Calculated properties

We ran HSE06 on Ti5Au (Cmmm) and found that its near-Fermi-level density of states (DOS, window half-width ≈ 0.2 eV) is 0.796 states/eV per atom.

When CaInVF6 (P312) (-2.25% uniaxial strain along [0001]) is calculated with r2SCAN (remark: without LO-TO splitting), the highest-frequency Γ mode without LO–TO splitting is 501 cm^-1.

When NaAg2BiBrCl5 (P1) is calculated with rVV10 (remark: doubtful: it includes the strain energy of another functional's geometry), the heat of formation is -1.08 eV per atom.

We ran r2SCAN on PbZn4SSe4 (#160) (constrained to the CdZn4SSe4 lattice) and found that its calculated bandgap is 1.04 eV.

When GaAl2N3 (#44) (+1.5% [001] uniaxial strain, lateral dimensions fixed) is calculated with HSE06, the calculated direct gap Eg,dir is 4.452 eV. In experiments on GaAl2N3 (alloy, P63mc), the band gap is 4.87 eV (film, optical transmittance and reflectance).

When B20 PtAl ((111) in-plane biaxial strain of +0.8%) is calculated with PBEsol, the minimum optical phonon frequency ω_min at the Γ point (imaginary modes negative) is 95.85 cm^-1.

When VMoIrCu (#47) is calculated with HSEsol, the V/N is 13.1 Å^3/atom.

When Ca2BN2Cl (#166) is calculated with PET-OMAD-S (machine-learned potential), the isotropic shear modulus μ (Hill approximation) is 18.90 GPa, the VRH Young's modulus is 51.26 GPa, the stiffness matrix element C11 is 103.6 GPa, the stiffness matrix element C12 is 41.43 GPa, the stiffness matrix element C13 is 35.10 GPa and the stiffness matrix element C33 is 102.9 GPa.

When Zn4SeS2Te (#8) is calculated with PET-MAD-S 1.6 (machine-learned potential), the isotropic shear modulus μ (Hill approximation) is 29.26 GPa, the VRH Young's modulus is 75.88 GPa, the largest normal-mode wavenumber at the simulation cell's Brillouin-zone center is 296.2 cm^-1, the mixing enthalpy with respect to Cm Zn4S3Te and Cm Zn4Se3Te is 8.105 meV/atom, the isotropic Poisson ratio (VRH) is 0.297 and the longitudinal wave velocity of the polycrystalline aggregate is 4.544 km/s.

We ran BEEF-vdW on Hf2TeSe (Imma) and found that its V/N is 24.9 Å^3/atom.

We ran PBE0 on MgCdGe2As4 (#82) (+2% strain applied along the [100] axis) and found that its calculated bandgap is 1.58 eV.

We ran r2SCAN on ordered Cd0.2Zn0.8S (#160) and found that its hole effective mass mh* harmonically averaged over directions is 0.591 m_e.

When CaLaZnCu (#156) is calculated with vdW-DF-C09 (remark: doubtful), the mean carrier speed at the Fermi energy is 2.384 10⁵ m/s.

We ran r2SCAN on Ga2Al3P2Sb3 (#160) and found that its effective mass of electrons is 0.22 m_e.

We ran optB88-vdW on TlCdInBr6 (#149) and found that its V/N is 34.2 Å^3/atom.

We ran PBEsol on SnPbSi2O8 (#65) and found that its hole effective mass mh* harmonically averaged over directions is 1.425 m_e, its isotropic shear modulus μ (Hill approximation) is 107.2 GPa, its VRH Young's modulus is 277.1 GPa, its isotropic Poisson ratio (VRH) is 0.292 and its longitudinal wave velocity of the polycrystalline aggregate is 7.327 km/s.

When NaHHfF6 (#1) is calculated with HSE06, the calculated direct gap Eg,dir is 9.355 eV, the isotropic shear modulus μ (Hill approximation) is 8.49 GPa, the VRH Young's modulus is 20.77 GPa, the isotropic Poisson ratio (VRH) is 0.223, the longitudinal wave velocity of the polycrystalline aggregate is 2.412 km/s and the shear sound speed (polycrystalline) is 1.440 km/s.

We ran r2SCAN on La3AlO (#221) (+2.25% shear deformation between [110] and [001]) and found that its average nearest-neighbor distance is 2.723 Å, its shortest bond length from Al to its first coordination sphere is 3.535 Å and its distance from Al to its farthest first-shell neighbor is 3.591 Å.

When MgMnPt4Au2N2 (#139) (constrained to the MgMnNi4Au2N2 lattice) is calculated with r2SCAN, the near-Fermi-level density of states (DOS, window half-width ≈ 0.2 eV) is 0.317 states/eV per atom, the spin polarization ratio near the Fermi energy is -7.97 % and the maximum atom-resolved spin moment is 3.045 μB.

When Be3Hg2ZnSe6 (P3m1) is calculated with PBEsol, the bulk elastic modulus is 62 GPa.

When CsRb3Br3I (Amm2) is calculated with r2SCAN, the heat of formation is -2.02 eV per atom.

We ran HSE06+BSE on K2TlCl3 (#71) ((100) in-plane biaxial strain of +1.5%) and found that its binding energy of the first direct exciton is 1.164 eV, its photon energy of the first optically allowed exciton resonance is 3.774 eV and its index of refraction n at a wavelength of 589 nm accounting for electron-hole attraction is 1.972.

When SrB2C2 (I4/mcm) is calculated with LDA (remark: without LO-TO splitting), the highest-frequency Γ mode without LO–TO splitting is 1284 cm^-1.

When In2Ga3P2As3 (#44) ((001) in-plane biaxial strain of +2%) is calculated with PET-MAD-S 1.6 (machine-learned potential), the minimum optical phonon frequency ω_min at the Γ point (imaginary modes negative) is 52.38 cm^-1.